Computed values

Within PBEsol, Ga7P4Sb3 (R3m) (+1.5% biaxial strain in the (11-20) plane) is found to have a cell volume per atom of 24.1 Å³/atom.

Within vdW-DF3-opt1, TeAsI (P3m1, trigonal) is found to have a cell volume per atom of 31.2 Å³/atom.

In$_{3}$Sb$_{2}$As (I4/mmm, tetragonal) was studied in HSE06, where its density of states within about 0.2 eV of the Fermi energy equals 0.487 states/eV per atom.

Sr$_{3}$Sb$_{2}$P (P$\bar{6}$2m, hexagonal) (+1.2% shear deformation between [1$\bar{1}$00] and [11$\bar{2}$0]) was studied in PBEsol, where its E$_{strain}$ equals 0.247 meV/atom and its τ equals 0.199 GPa.

ZrTi4Se10 (P-3m1) was studied in r2SCAN (remark: doubtful: it includes the strain energy of another functional's geometry), where its formation enthalpy equals -1.33 eV atom⁻¹.

Within LDA, Ba2InGaO5 (Cm) (+1% biaxial strain in the (001) plane, other dimensions held) is found to have an electron effective mass m* of 0.30 m_0.

Within vdW-DF-C09, Sc4NO3 (Pm-3m) is found to have a density of states within about 0.2 eV of the Fermi energy of 0.329 states/eV per atom, an arithmetic mean of the Voigt and Reuss shear moduli of 135.1 GPa, a Young's modulus E in the Hill approximation of 330.8 GPa, a C$_{11}$ of 440.6 GPa, a C$_{12}$ of 79.91 GPa and a C$_{44}$ of 111.1 GPa.

wurtzite-derived Mg2SbN3 (Cmc21) was studied in DD-r2SCANH, where its calculated band gap equals 3.20 eV.

Within LC-ωPBE, Sr$_{3}$NiO$_{4}$ (Pm$\bar{3}$m, cubic) (using the Sr$_{3}$PbO$_{4}$ cell parameters) is found to have a calculated band gap of 7.12 eV.

Within r2SCAN, Mg$_{4}$SnTe$_{4}$Se (Cm, monoclinic) is found to have a formation enthalpy of -0.90 eV atom⁻¹.

Within r2SCAN-L, Cs2KYBr6 (Fm-3m) (remark: doubtful) is found to have an electron effective mass m* of 1.51 m_0.

Ba2Fe3O5 (Cmmm) was studied in PET-OMat-S (machine-learned potential) (remark: doubtful: it relaxed to a cell whose proportions differ from the given one's by over 8%), where its lowest q = 0 optical phonon frequency ν$_{opt}$ (minus sign if imaginary) equals -99.51 cm^-1.

D022 TaPd3 (I4/mmm) (+1.6% uniaxial strain along [100]) was studied in EAM (force field), where its E$_{strain}$ equals -1.348 meV/atom and its uniaxial stress σ (positive in tension) equals -1.624 GPa.

Hf$_{4}$TiSe$_{8}$Te$_{2}$ (P3m1, trigonal) was studied in PET-MAD-S 1.6 (machine-learned potential) (remark: doubtful: it includes the strain energy of another functional's geometry), where its formation enthalpy equals -1.37 eV atom⁻¹.

Within HSE06, Y$_{2}$IrCo$_{3}$ (R$\bar{3}$m, rhombohedral) is found to have a calculated band gap of 0.00 eV.

Within MACE-MPA-0 (machine-learned potential), BaAl$_{2}$ZrO$_{6}$ (P2$_{1}$/c, monoclinic) (remark: without LO-TO splitting) is found to have a top zone-centre optical mode of 934 cm^-1.

Within rSCAN, RbCuScF$_{6}$ (P312, trigonal) (remark: doubtful: the average over energy may be far from the value at the Fermi level itself, and can even change the other way) is found to have a density of states within about 0.2 eV of the Fermi energy of 0.618 states/eV per atom.

Within r2SCAN, Ga$_{4}$BPAs$_{4}$ (Imm2, orthorhombic) (-1% (100) biaxial strain) is found to have a cell volume per atom of 20.0 Å³/atom.

Within r2SCAN+D3(BJ), TiMo3Se5Te3 (Cm) (+2.25% biaxial strain in the (100) plane) is found to have a maximum first-shell Mo–neighbour separation r$_{max}$ of 2.782 Å and a strain component in the direction normal to (100) of -1.511 %.

Within PET-OMat-S (machine-learned potential), Pb$_{4}$PtS$_{2}$Se$_{3}$ (R3m, rhombohedral) is found to have a C$_{11}$ of -371.2 GPa, a C$_{12}$ of 489.6 GPa, a C$_{13}$ of 44.68 GPa, a C$_{33}$ of 67.84 GPa and a C$_{44}$ of -40.34 GPa.

RuNi$_{3}$Al$_{4}$ (P4/mmm, tetragonal) was studied in r2SCAN+SOC, where its density of states within about 0.2 eV of the Fermi energy equals 0.344 states/eV per atom.

Within optPBE-vdW, MgAl$_{2}$PbO$_{6}$ (R3, rhombohedral) is found to have a calculated minimum vertical band gap of 1.338 eV.

Within PET-MAD-S 1.6 (machine-learned potential), Ag$_{2}$PdO$_{2}$ (Immm, orthorhombic) (-1% (010) biaxial strain) is found to have a cell volume per atom of 13.5 Å³/atom. Experiment gives unstrained Ag2PdO2 (Immm) a volume of 13.56 Å³/atom (diffraction).

Within PET-OMat-S (machine-learned potential), CrNiF6 (R-3) (-3% biaxial strain in the (0001) plane) is found to have a cell volume per atom of 12.1 Å³/atom.

Sc$_{5}$Ag$_{4}$Sn (P4/mmm, tetragonal) was studied in MACE-MPA-0 (machine-learned potential), where its formation enthalpy equals -0.34 eV atom⁻¹.

ZrSnSe4 (P2/m) was studied in r2SCAN+rVV10, where its density of states within about 0.2 eV of the Fermi energy equals 0.171 states/eV per atom.

Hf2PdN (Cmcm) was studied in MACE-MPA-0 (machine-learned potential) (remark: without LO-TO splitting), where its top zone-centre optical mode equals 403 cm^-1.

Within r2SCAN, BaCa$_{2}$Hg$_{4}$ (Immm, orthorhombic) is found to have a calculated band gap of 0.00 eV.

AuPb$_{4}$P$_{2}$ (C2/m, monoclinic) was studied in r2SCAN, where its crystal density equals 9.188 g cm⁻³, its ⟨d$_{NN}$⟩ equals 2.740 Å, its a-axis lattice constant equals 15.42 Å, its b-axis lattice constant equals 3.972 Å, its lattice parameter c equals 6.959 Å and its cell angle beta (conventional cell) equals 112.7 deg.

Within mBJ, chalcopyrite ZnSiP2 (I-42d) (-0.8% biaxial strain in the (001) plane) is found to have a hole conductivity effective mass (directional harmonic mean) of 0.484 m_0. As measured, unstrained ZnSiP2 (I-42d) has a hole mass of 0.4 m_e (300 K, Hall effect).

Within PBEsol, UIr$_{3}$B$_{2}$ (P6/mmm, hexagonal) (+1.5% axial strain in the [0001] direction) is found to have a lowest q = 0 optical phonon frequency ν$_{opt}$ (minus sign if imaginary) of 71.21 cm^-1.

Within PBEsol, LaNi$_{7}$O$_{12}$ (Im$\bar{3}$, cubic) (under 9 GPa) is found to have a density of states within about 0.4 eV of the Fermi energy of 0.662 states/eV per atom, a degree of spin polarisation around E$_{F}$ of -18.18 % and a maximum local spin moment of 0.425 μB.